Simulation summary

Q: What does optB88-vdW give for Li4TaNb3O12 (R3) (remark: doubtful)?
A: The electron band mass is 1.29 m₀.

Q: What does DFT-PBE give for a neutral Ge-on-Si antisite in Si2GeSn (P-4m2) (32-atom cell)?
A: The computed electronic gap between occupied and empty levels is 0.165 eV.

Task: estimate the MACE-MPA-0 (machine-learned potential) result for ZrRuNiSi2 (F222).
Answer: V/N 14.7 Å³/atom

Q: What does DFT-PBE give for the (110) surface plane of AlTaO4 (aluminium tantalate) (C2/m) (d_slab = 3.6 Å)?
A: The electron affinity (EA) is 3.13 eV.

Q: What does DFT-PBE give for the Fe4Co(001) surface (I4/mmm) (d_slab = 21.4 Å)?
A: The density of states within about 0.2 eV of the Fermi energy is 0.849 states/eV per atom, the spin polarization near the Fermi level is -36.93 % and the highest spin magnetic moment among all atomic sites is 2.916 Bohr magnetons.

Task: estimate the AM05 result for CoFe (P21/m) (remark: doubtful: it includes the strain energy of another functional's geometry).
Answer: ΔEf 0.02 eV/atom

Task: estimate the DFT-PBEsol result for a silicon dopant on a scandium site in a sheet of ScTeCl (with 14.3% silicon and +1% equibiaxial strain in the sheet plane) (remark: doubtful).
Answer: ionisation energy 4.84 eV

Q: What does DFT (LDA) give for a neutral chromium monovacancy in CuCrSe2 (copper chromium diselenide) (R3m) (28-atom simulation cell)?
A: The mean radial displacement of the defect's first coordination shell (positive outward) is 0.006 Å and the max. displacement of host atoms is 0.157 Å.

Task: estimate the DFT-PBEsol result for the In4NP3(11-20) surface (R3m) (d_slab = 6.1 Å) (remark: doubtful: it includes the strain energy of another functional's geometry).
Answer: surface energy per unit area 0.69 J/m^2

Q: What does rev-vdW-DF2 give for a two-dimensional structure of Sc2SeTe2 (R-3m) (1L)?
A: The mean distance to the closest neighbouring atom is 2.828 Å, the vertical distance between the top and bottom atoms is 6.664 Å and the length of lattice vector a is 3.981 Å.

Q: What does DFT-PBEsol give for the ordered ZnSe0.5Te0.5(100) surface (Pmn2_1) (d_slab = 6.2 Å)?
A: The electron affinity (EA) is 3.50 eV.

Q: What does revPBE give for the W2MoSi6(001) surface (C222) (d_slab = 19.8 Å) (remark: doubtful: it includes the strain energy of another functional's geometry)?
A: The surface energy per unit area is 1.91 J/m^2.

Q: What does DFT-PBEsol give for AlInGaAs3 (P1)?
A: The V/N is 24.4 Å³/atom.

Task: estimate the DFT-PBEsol result for the (110) surface of zinc-blende HgSe (F-43m) (6.6 Å film).
Answer: ionisation energy 5.27 eV
In the lab, HgSe (F-43m) shows an ionisation energy of 5.8 eV (photoelectric threshold).

Task: estimate the DFT-PBEsol result for Li2H2SO5 (P2_1).
Answer: V/N 10.3 Å³/atom
As measured, Li2H2SO5 (P21) has a volume of 10.33 Å³/atom (diffraction).

Task: estimate the DFT-PBEsol result for the WSnS2Te2(110) surface (Imm2) (d_slab = 10.7 Å) (remark: doubtful: the gap is so narrow that the bands may be crossed or inverted).
Answer: computed lowest direct band-gap energy E_dir 0.098 eV

Q: What does DFT-PBE give for TaNb2N3 (P-6m2)?
A: The length of lattice vector a is 2.957 Å and the c is 8.666 Å.

Q: What does DFT (LDA) give for a cadmium dopant on an aluminum site in InGa2AlO6 (R3) (1/4 substitution)?
A: The cell spin magnetic moment is 1 Bohr magnetons and the highest spin magnetic moment among all atomic sites is 0.151 Bohr magnetons.

Q: What does DFT-HSE06 give for the ordered Hf0.5Ti0.5O2(100) surface (Pmma) (d_slab = 3.9 Å)?
A: The ionisation energy is 8.17 eV.

Task: estimate the DFT (LDA) result for FeCoSeTe (Pmm2) (remark: doubtful: it includes the strain energy of another functional's geometry).
Answer: ΔEf -0.10 eV/atom

Task: estimate the DFT-PBEsol result for N substituting for O (site 2 of 4) in monoclinic RbTaO3 (C2/m) (4.17% N).
Answer: cell spin magnetic moment 1.001 Bohr magnetons and highest spin magnetic moment among all atomic sites 0.474 Bohr magnetons

Task: estimate the DFT-PBEsol result for the SrCd2As2(10-11) surface (P-3m1) (d_slab = 10.2 Å).
Answer: surface energy per unit area 0.44 J/m^2

Q: What does DFT-r2SCAN give for a nitrogen dopant on a boron site in MoAlB MAB phase (1/10 substitution)?
A: The density of states within about 0.4 eV of the Fermi energy is 0.236 states/eV per atom.

Task: estimate the DFT-PBEsol result for In substituting for Pb in Ba2TiPbO6 (Fm-3m) (1 in 4).
Answer: computed width of the largest electronic gap close to EF 1.494 eV and computed electronic gap between occupied and empty levels 0.000 eV